According to SevenNet-0 (machine-learned potential), Co8Ge5Si3 (space group R3) has a volume of 12 Å³ per atom.

At the PET-MAD-S 1.6 (machine-learned potential) level, Li4AlTaO6 (space group Amm2) shows a volume of 11 Å³ per atom.

According to GFN1-xTB (tight binding), SnSi3CGe3 (space group Pmm2) (-3.6% biaxial strain in the (001) plane) has a volume of 19 Å³ per atom.

According to r²SCAN+rVV10, HfCo2Si2 (space group I4/mmm) has a volume of 13 Å³ per atom.

According to PET-MAD-S 1.6 (machine-learned potential), zinc-blende SnC (space group F-43m) (+0.8% uniaxial strain along [110]) has a volume of 16 Å³ per atom.

Measurements on unstrained ZrO2 (P42/nmc) find a volume of 11.13 Å³/atom (diffraction). According to PBEsol, ZrO2 (space group P42/nmc) (-1% uniaxial strain along [110]) has a volume of 11 Å³ per atom.

At the PBE level, GaIn2N3 (space group P-3m1) shows a volume of 12 Å³ per atom.

Experiment gives Sc (P63/mmc) at ambient pressure a volume of 25.00 Å³/atom (diffraction). According to MACE-MPA-0 (machine-learned potential), hcp scandium (at 1.5 GPa) has a volume of 23 Å³ per atom.

Experimentally, LiFeP2O7 (P21) has a volume of 11.51 Å³/atom (diffraction). According to PBE, LiFeP2O7 (lithium iron(III) pyrophosphate) (space group P21) (remark: not the ground state) has a volume of 12 Å³ per atom.

In the lab, NiSi2 (Fm-3m) shows a volume of 13.17 Å³/atom (diffraction). According to LDA, NiSi2 (space group Fm-3m) has a volume of 13 Å³ per atom.

According to PBE, LiCaAgAl (space group F-43m) has a volume of 20 Å³ per atom.

At the PBE level, B2NAs (space group P-4m2) shows a volume of 10 Å³ per atom.

According to PBE+D3(BJ), InGaN2 (space group P3m1) has a volume of 14 Å³ per atom.

At the PET-OMat-S (machine-learned potential) level, YScIn2N4 (space group Pmm2) (+1.6% uniaxial strain along [100]) shows a volume of 13 Å³ per atom.

At the PBEsol level, GaB2P3 (space group Cmc21) shows a volume of 14 Å³ per atom.

When unstrained SrAgAs (P63/mmc) is measured, the volume is 24.55 Å³/atom (diffraction). According to r²SCAN, SrAgAs (space group P63/mmc) (+2.4% uniaxial strain along [1-100]) has a volume of 25 Å³ per atom.

In the lab, Ti2Ga (P63/mmc) at ambient pressure shows a volume of 16.15 Å³/atom (diffraction). At the LDA level, Ti2Ga (space group P63/mmc) (at 2.5 GPa) shows a volume of 15 Å³ per atom.

According to PBE+D3(BJ), SF4 (sulphur tetrafluoride) (space group P212121) has a volume of 16 Å³ per atom.

According to GFN1-xTB (tight binding), InAl3P2As2 (space group Pmm2) (+0.8% uniaxial strain along [100]) has a volume of 23 Å³ per atom.

In experiments on unstrained KNbO3 (P4mm), the volume is 12.98 Å³/atom (diffraction). At the PBE level, KNbO3 (space group Pm-3m) (-2.25% biaxial strain in the (110) plane) shows a volume of 13 Å³ per atom.

According to bond-order (force field), CdZnTe2 (space group Pmm2) (+0.5% biaxial strain in the (001) plane) has a volume of 31 Å³ per atom.

At the PET-MAD-S 1.6+D3(BJ) (machine-learned potential) level, InGa5N6 (space group P31m) (-1% biaxial strain in the (10-10) plane) shows a volume of 12 Å³ per atom.

At the LDA level, Pb2CaI6 (space group P3m1) shows a volume of 39 Å³ per atom.

At the PBE level, NbPtSe2Te2 (space group P2/m) shows a volume of 27 Å³ per atom.

According to PBE, WIrO4 (space group Pmmm) has a volume of 11 Å³ per atom.

At the PBE level, AgCu4As3S4 (space group Pm) shows a volume of 20 Å³ per atom.

At the r²SCAN level, alpha-LiBi (+2.4% uniaxial strain along [100]) (remark: doubtful: the k-mesh, or the interpolation on it, may be too coarse) shows a volume of 24 Å³ per atom.

At the PET-OMAD-S (machine-learned potential) level, La2Pd2ZnSn (space group Pc) (+1.2% biaxial strain in the (100) plane) (remark: doubtful: it relaxed to a cell whose proportions differ from the given one's by over 8%) shows a volume of 23 Å³ per atom.

In experiments on unstrained HfO2 (P21/c), the volume is 11.53 Å³/atom (diffraction). According to PET-MAD-S 1.6 (machine-learned potential), monoclinic hafnia (space group P21/c) (-1.2% biaxial strain in the (001) plane) has a volume of 11 Å³ per atom.

According to LDA, Ni2AlAs (space group Pmn21) has a volume of 13 Å³ per atom.

Experiment gives TiCu (P4/mmm) at ambient pressure a volume of 14.08 Å³/atom (diffraction). At the EAM (force field) level, TiCu (space group P-6m2) (at 7.5 GPa) (remark: doubtful: it relaxed to a cell whose proportions differ from the given one's by over 8%) shows a volume of 14 Å³ per atom.

As measured, Sc2O3 (Ia-3) has a volume of 11.96 Å³/atom (diffraction). According to MACE-MPA-0 (machine-learned potential), Sc2O3 (scandia) (space group P42/mcm) has a volume of 13 Å³ per atom.